Mg2GeSiN4 (P21) | HSE06@PBE | calculated bandgap: 4.90 eV
monoclinic ordered Ga0.5Al0.5Sb (Cm, monoclinic), (010) slab, 11.0 Å slab | DFT-LDA | calculated bandgap: 0.61 eV
hexagonal NiPt (P-6m2, hexagonal) | DFT (PBE) | calculated bandgap: 0.00 eV [measured: Pt0.5Ni0.5 (alloy, disordered fcc, Fm-3m): band gap 0 eV (a metal, no gap)]
tetragonal WS3 (P4/ncc, tetragonal), nanosheet, 2-layer | rev-vdW-DF2 | calculated bandgap: 0.99 eV
orthorhombic ordered PdSi0.5Ge0.5 (Pmc21, orthorhombic) | AM05 | calculated bandgap: 0.00 eV
La, slab cut parallel to the (0001) plane, thickness of about 9 Å, with substitution of the outermost La by Y | DFT-LDA | calculated bandgap: 0.00 eV
monoclinic Nb4FeSe8 (C2/m, monoclinic), nanosheet, 2-layer | PBE+D3(BJ) (remark: doubtful) | calculated bandgap: 0.00 eV [measured: bulk Nb4FeSe8 (P63/mmc): band gap 0 eV (metallic, no gap)]
InGaS2 (R3m), sheet, 2 layers | DFT-LDA | calculated bandgap: 1.29 eV
orthorhombic InS (Pnnm, orthorhombic) | DFT-LDA | calculated bandgap: 0.76 eV [measured: band gap 2.11 eV (orthorhombic, single crystal, 10 K, optical absorption)]
trigonal PtCrSb2 (P-3m1, trigonal), (10-10) slab, 14.3 Å slab | DFT (PBE) | calculated bandgap: 0.00 eV
trigonal GaAlNAs (P3m1, trigonal), (11-20) slab, 5.3 Å slab | DFT (PBEsol) | calculated bandgap: 0.50 eV
hcp Ru (P63/mmc, hexagonal), (0001) slab, 17.2 Å slab | r²SCAN+rVV10 | calculated bandgap: 0.00 eV [measured: bulk Ru (P63/mmc): band gap 0 eV (a metal, no gap)]
LaAsO3 (P21/m), (001) surface, 6.1 Å film | DFT (PBEsol) | calculated bandgap: 3.11 eV
monoclinic VCrH (Cm, monoclinic), (010) slab, 4.3 Å slab | DFT-LDA (remark: doubtful) | calculated bandgap: 0.00 eV
θ-Al2O3 (C2/m, monoclinic) | PBE+D3(BJ) | calculated bandgap: 4.49 eV [measured: band gap 7.4 eV (θ)]
hexagonal ordered Zr0.5Ti0.5Ge (P-6m2, hexagonal), (11-20) slab, 7.9 Å slab | DFT (PBEsol) | calculated bandgap: 0.00 eV